Simulation summary

compound, space group, functional, volume [A^3/atom], experiment
tetragonal MgMoNi14, P4/mmm, r2SCAN, 11.1, -
tetragonal Ta2Mo, P4/mmm, r2SCAN, 17.1, -
monoclinic C6H5N3O, P21/c, r²SCAN+rVV10, 9.5, "volume 9.89 Å³/atom (100 K, diffraction)"
tetragonal Ca2Pd4Sn3Ge, P-4m2, r2SCAN, 21.5, -
monoclinic CrAs4, C2/c, r2SCAN, 20.2, -
monoclinic VGa, P21/m, r2SCAN, 14.4, -
Ca4Ag3In, Pmm2, r2SCAN, 27.7, -
triclinic BaCu2(PO4)2, P-1, r²SCAN+U, 14.0, -